Calculated properties

## tetragonal Ca₅PdAg₄ in P4/mmm
DFT-r2SCAN results
enthalpy of formation: -0.36 eV/atom

## monoclinic Sn₂Pb₂HgS₅ in Cm, in the unit cell of Sn₂Pb₂HgSe₅
DFT-HSE06 results
remark: doubtful: a control may not isolate what it is meant to, or may not be quite as described
calculated E_g: 0.63 eV

## monoclinic CaCdNb₄O₁₂ in C2/m
r2SCAN0 results
calculated lowest direct bandgap: 6.006 eV

## SnSeTe, sheet
DFT (LDA) results
calculated E_g: 0.00 eV

## HfZrCu2Ga2 in P-6m2, -0.5% uniaxial strain along [0001]
MACE-MPA-0 (machine-learned potential) results
strain energy: 0.136 meV atom⁻¹
axial stress under uniaxial loading (tensile positive): -0.525 GPa

## trigonal Ti₃SnSe₃Te₅ in P3m1
rev-vdW-DF2 results
enthalpy of formation: -0.56 eV/atom

## cubic Mg₂CdH₆ in Fm3̄m
PET-OMat-S (machine-learned potential) results
V/N: 9.5 Å3/atom

## high-temperature cubic Ni₃Sn
LAK results
calculated E_g: 0.00 eV
measured: Ni3Sn (P63/mmc): band gap = 0 eV (metallic, no gap)

## Sr5CaMg4 in P4/mmm
DFT-r2SCAN results
density of electronic states g(E) within roughly 0.2 eV on either side of the Fermi level: 0.960 states/eV per atom

## monoclinic In₃Te₂S₂ in C2/m
MACE-MPA-0 (machine-learned potential) results
V/N: 29.5 Å3/atom

## orthorhombic Ta₅Al in Cmmm, +0.75% strain applied along the [010] axis
MACE-MPA-0 (machine-learned potential) results
strain energy: 0.484 meV atom⁻¹
axial stress under uniaxial loading (tensile positive): 1.178 GPa

## tetragonal MnFe₂PdPt₂ in P4mm, in the unit cell of MnFe₂PdNi₂
DFT-r2SCAN results
density of electronic states g(E) within roughly 0.2 eV on either side of the Fermi level: 0.479 states/eV per atom
spin polarisation near the Fermi level: -42.90 %
G_H: 129.2 GPa
VRH-averaged elastic modulus E: 344.4 GPa
second-order elastic constant C11: 559.3 GPa
second-order elastic constant C12: 161.3 GPa

## tetragonal strontium copper tungstate (Sr₂CuWO₆) in I4/m, -1.5% equibiaxial strain in (100)
DFT-r2SCAN results
unit cell dimension c: 8.475 Å
volumetric mass density: 7.024 g/cm^3
nearest-neighbor distance averaged over all atoms: 2.060 Å
shortest bond length from Sr to its first coordination sphere: 2.607 Å
first-shell Sr bond distance (max.): 2.732 Å
out-of-plane strain ε_⊥ for the (100) orientation: 1.161 %
measured: unstrained Sr2CuWO6 (I4/m): a = 5.429, c = 8.416 Å (300 K, neutron powder diffraction)

## monoclinic Sc₂Pd₃Au₄ in C2/m
DFT-PBEsol results
density of electronic states g(E) within roughly 0.2 eV on either side of the Fermi level: 0.496 states/eV per atom

## orthorhombic CuAlSTe in I2₁2₁2₁
PET-OMat-S (machine-learned potential) results
remark: without LO-TO splitting
highest-frequency Γ mode without LO–TO splitting: 373 1/cm

## orthorhombic Cu₃AgO₄ in Cmmm
DFT-PBEsol results
V/N: 11.5 Å3/atom